DFT results

With r2SCAN meta-GGA, we obtain for monoclinic YScIn2N4 (No. 8) (-1% biaxial strain parallel to (100)) a lattice constant a of 11.05 Å, a lattice constant b of 3.294 Å, a lattice constant c of 5.653 Å, a density of 6.858 g/cm³, a mean distance to the nearest neighbour of 2.288 Å and a shortest distance from N to its first shell of neighbours of 2.231 Å.
With r2SCAN meta-GGA, we obtain for tetragonal BaCaNb2O6 (No. 123) (under 10 GPa pressure) a lattice constant a of 3.986 Å, a lattice constant c of 7.958 Å, a density of 6.030 g/cm³, a mean distance to the nearest neighbour of 2.141 Å and a mean distance from the Ca site to its 12 nearest neighbours of 2.774 Å.
With DFT (PBEsol), we obtain for Ni2GaBi (Pmc21) (+2.4% uniaxial strain along [001]) a lattice constant a of 3.665 Å, a lattice constant b of 5.937 Å, a lattice constant c of 5.851 Å, a density of 10.33 g/cm³, a mean distance to the nearest neighbour of 2.448 Å and a shortest distance from Bi to its first shell of neighbours of 2.615 Å.
Calculations on orthorhombic NbW4 (No. 69) with DFT (PBEsol) yield a lattice constant a of 3.168 Å, a lattice constant b of 4.485 Å, a lattice constant c of 22.53 Å, a density of 17.19 g/cm³ and a mean distance to the nearest neighbour of 2.727 Å.
With r2SCAN meta-GGA, we obtain for MgCd3Cu2O6 (P3m1) (+0.8% biaxial strain in the (0001) plane) a lattice constant a of 3.591 Å, a lattice constant c of 14.69 Å, a density of 5.918 g/cm³, a mean distance to the nearest neighbour of 2.052 Å, a shortest distance from Cu to its first shell of neighbours of 1.863 Å and a longest distance from Cu to its first shell of neighbours of 2.133 Å.
Calculations on tetragonal YScInN3 (No. 107) with DFT (PBE) yield a lattice constant a of 3.343 Å, a lattice constant c of 14.17 Å, a density of 6.096 g/cm³ and a mean distance to the nearest neighbour of 2.274 Å.
With rev-vdW-DF2, we obtain for CuFeOTe (P4/nmm) (-1.2% biaxial strain in the (001) plane) a lattice constant a of 3.832 Å, a lattice constant c of 9.577 Å, a density of 6.209 g/cm³, a mean distance to the nearest neighbour of 2.278 Å, a shortest distance from Cu to its first shell of neighbours of 2.621 Å and a longest distance from Cu to its first shell of neighbours of 2.710 Å.
Calculations on trigonal HgZnSSe (No. 156) with DFT (PBEsol) yield a lattice constant a of 4.024 Å, a lattice constant c of 6.785 Å, a density of 6.580 g/cm³, a mean distance to the nearest neighbour of 2.441 Å, a shortest distance from S to its first shell of neighbours of 2.411 Å and a longest distance from S to its first shell of neighbours of 2.504 Å.
With DFT (PBE), we obtain for Ba2HfZrSe6 (P-3m1) a lattice constant a of 7.228 Å, a lattice constant c of 6.410 Å, a density of 5.831 g/cm³ and a mean distance to the nearest neighbour of 2.867 Å.
As measured, MnTe (P63/mmc) has a = 4.12, c = 6.69 Å (NiAs type). As measured, MnTe (α, NiAs type, P63/mmc) has a density of 6.08 g/cm³ (293 K, X-ray unit cell volume). Calculations on MnTe (P63/mmc) with DFT (PBEsol) yield a lattice constant a of 3.971 Å, a density of 7.172 g/cm³, a mean distance to the nearest neighbour of 2.766 Å and a shortest distance from Mn to its first shell of neighbours of 2.766 Å.
With DFT (PBEsol), we obtain for Co2NiSi6 (P-3m1) (-0.5% biaxial strain in the (0001) plane) a lattice constant a of 3.740 Å, a lattice constant c of 9.294 Å, a density of 5.090 g/cm³, a mean distance to the nearest neighbour of 2.283 Å, a shortest distance from Ni to its first shell of neighbours of 2.310 Å and a longest distance from Ni to its first shell of neighbours of 2.360 Å.
Calculations on LiPb2O6I (Fm-3m) (+1.5% biaxial strain in the (111) plane) with DFT (PBE) yield a lattice constant a of 8.134 Å, a density of 7.954 g/cm³, a mean distance to the nearest neighbour of 2.107 Å, a shortest distance from O to its first shell of neighbours of 1.907 Å, a longest distance from O to its first shell of neighbours of 2.161 Å and a strain normal to the (111) plane of -1.034 %.
In the lab, TlBiSe2 (R-3m) shows a = 4.24, c = 22.33 Å (rhombohedral). Calculations on rhombohedral TlBiSe2 (No. 166) with DFT (PBEsol) yield a lattice constant a of 4.237 Å, a lattice constant c of 22.08 Å, a density of 8.290 g/cm³, a mean distance to the nearest neighbour of 3.007 Å, a shortest distance from Se to its first shell of neighbours of 2.949 Å and a longest distance from Se to its first shell of neighbours of 3.180 Å.
With DFT (PBE), we obtain for HfTiGe2 (Pmma) (+1.5% biaxial strain in the (001) plane) a lattice constant a of 7.730 Å, a lattice constant b of 3.891 Å, a lattice constant c of 4.746 Å, a density of 8.645 g/cm³, a mean distance to the nearest neighbour of 2.743 Å and a shortest distance from Hf to its first shell of neighbours of 2.743 Å.
Calculations on orthorhombic TiGeSi (No. 22) (uniaxial strain ε = +3% along [001]) with DFT (PBE) yield a lattice constant a of 4.897 Å, a lattice constant b of 8.457 Å, a lattice constant c of 8.961 Å, a density of 5.319 g/cm³, a mean distance to the nearest neighbour of 2.643 Å and a shortest distance from Si to its first shell of neighbours of 2.638 Å.
Calculations on orthorhombic Nb3N5 (No. 63) (uniaxial strain ε = +2.4% along [100]) with DFT (PBE) yield a lattice constant a of 3.980 Å, a lattice constant b of 10.22 Å, a lattice constant c of 10.27 Å, a density of 5.547 g/cm³, a mean distance to the nearest neighbour of 2.003 Å and a shortest distance from N to its first shell of neighbours of 1.933 Å.
Calculations on orthorhombic Ru3Ir (No. 25) with DFT (PBEsol) yield a lattice constant a of 2.699 Å, a lattice constant b of 4.271 Å, a lattice constant c of 4.679 Å, a density of 15.25 g/cm³ and a mean distance to the nearest neighbour of 2.642 Å.
Calculations on monoclinic BiSbGa2Te6 (No. 6) with PBE+D3(BJ) yield a lattice constant a of 7.266 Å, a lattice constant b of 4.115 Å, a lattice constant c of 10.00 Å, a density of 7.051 g/cm³, a mean distance to the nearest neighbour of 2.884 Å and a β of the conventional cell of 103.2 °.
With rev-vdW-DF2, we obtain for orthorhombic Sn2SSe (No. 31) (uniaxial strain ε = +0.5% along [001]) a lattice constant a of 4.104 Å, a lattice constant b of 11.51 Å, a lattice constant c of 4.418 Å, a density of 5.545 g/cm³, a mean distance to the nearest neighbour of 2.714 Å and a shortest distance from S to its first shell of neighbours of 2.639 Å.
Calculations on orthorhombic Nb3Ru2CoGe3 (No. 46) with DFT (PBE) yield a lattice constant a of 7.367 Å, a lattice constant b of 11.37 Å and a lattice constant c of 6.562 Å.
Calculations on trigonal PbMgSSe (No. 156) (under 2 GPa pressure) with DFT (PBE) yield a lattice constant a of 4.217 Å, a lattice constant c of 23.08 Å, a density of 4.801 g/cm³, a mean distance to the nearest neighbour of 2.603 Å and a mean distance from the Mg site to its 4 nearest neighbours of 2.547 Å.
With DFT (PBEsol), we obtain for a nanosheet of GeS (uniaxial strain ε_yy = -0.8%, y in-plane and ⊥ shortest lattice vector) a lattice constant a of 3.759 Å, a mean distance to the nearest neighbour of 2.374 Å, a height between the outermost atoms of 2.400 Å, a shortest distance from Ge to its first shell of neighbours of 2.374 Å, a longest distance from Ge to its first shell of neighbours of 2.517 Å and a transverse strain in the plane of 0.378 %.
With DFT (PBE), we obtain for cubic Y6AuCd (No. 200) (under 6 GPa pressure) a lattice constant a of 5.868 Å, a density of 6.927 g/cm³, a mean distance to the nearest neighbour of 3.000 Å and a mean distance from the Y site to its 14 nearest neighbours of 3.410 Å.
With DFT (PBEsol), we obtain for trigonal InBSb2 (No. 156) (-1.6% biaxial strain parallel to (11-20)) a lattice constant a of 4.019 Å, a lattice constant c of 7.028 Å, a density of 6.126 g/cm³, a mean distance to the nearest neighbour of 2.412 Å, a shortest distance from In to its first shell of neighbours of 2.706 Å and a longest distance from In to its first shell of neighbours of 2.766 Å.
With DFT (PBEsol), we obtain for Mg2Zn5O7 (Cm) (-1.2% biaxial strain in the (001) plane) a lattice constant a of 13.79 Å, a lattice constant b of 3.199 Å, a lattice constant c of 7.945 Å, a density of 4.945 g/cm³, a mean distance to the nearest neighbour of 1.962 Å and a shortest distance from O to its first shell of neighbours of 1.953 Å.
With PBE+D3(BJ), we obtain for trigonal Ga4TeSe2S (No. 156) (P3m1 atomic arrangement with 25% mixed pairs) a lattice constant a of 3.813 Å, a lattice constant c of 15.84 Å, a density of 4.967 g/cm³ and a mean distance to the nearest neighbour of 2.467 Å.
With DFT (PBE), we obtain for monoclinic Ho2Fe17C (No. 12) a lattice constant a of 9.583 Å, a lattice constant b of 8.571 Å, a lattice constant c of 6.385 Å and a β of the conventional cell of 99.20 °.
Calculations on Ag2ZnSnTe4 (I-42m) with DFT (PBEsol) yield a lattice constant a of 6.233 Å, a lattice constant c of 12.77 Å, a density of 6.090 g/cm³, a mean distance to the nearest neighbour of 2.688 Å, a shortest distance from Ag to its first shell of neighbours of 2.717 Å and a longest distance from Ag to its first shell of neighbours of 2.717 Å.
Calculations on orthorhombic CoNiPAs (No. 25) (under 4 GPa pressure) with r2SCAN meta-GGA yield a lattice constant a of 3.452 Å, a lattice constant b of 4.915 Å, a lattice constant c of 5.945 Å, a density of 7.360 g/cm³, a mean distance to the nearest neighbour of 2.308 Å and a shortest distance from Co to its first shell of neighbours of 2.273 Å.
Experimentally, LiC (Immm) has a = 3.656, b = 4.834, c = 5.442 Å (single crystal, powder X-ray diffraction, on the paper's own axes). Experimentally, unstrained LiC (orthorhombic, Immm) has a density of 1.31 g/cm³ (X-ray). With DFT (PBE), we obtain for LiC (Immm) (-1.5% biaxial strain in the (100) plane) a lattice constant a of 3.644 Å, a lattice constant b of 4.757 Å, a lattice constant c of 5.286 Å, a density of 1.374 g/cm³, a mean distance to the nearest neighbour of 1.709 Å and a shortest distance from Li to its first shell of neighbours of 2.161 Å.
Calculations on tetragonal TiNiSi2 (No. 123) (-1.5% biaxial strain parallel to (110)) with DFT (PBEsol) yield a lattice constant a of 3.766 Å, a lattice constant c of 3.444 Å, a density of 5.534 g/cm³, a mean distance to the nearest neighbour of 2.552 Å, a shortest distance from Si to its first shell of neighbours of 2.552 Å and a longest distance from Si to its first shell of neighbours of 2.699 Å.
With r2SCAN meta-GGA, we obtain for orthorhombic Nb3TaO8 (No. 21) a lattice constant a of 5.692 Å, a lattice constant b of 8.832 Å, a lattice constant c of 5.710 Å, a density of 6.800 g/cm³, a mean distance to the nearest neighbour of 1.988 Å and a shortest distance from O to its first shell of neighbours of 1.952 Å.